Computed values

Pr3P2 (R-3m) by r²SCAN+D4 (remark: 4f levels left out) => calculated E_g 0.00 eV
Th₃₁Ca (Pm-3m, no. 221) by r2SCAN => calculated E_g 0.00 eV
SnInCuS₄ (I-4, no. 82) by HSE06 => calculated E_g 1.80 eV; vs observed: SnInCuS4 (I-4): band gap 1.4 eV (nanostructure, UV-vis absorption)
BiNiLaO (P4/nmm, no. 129) by r2SCAN => calculated E_g 0.00 eV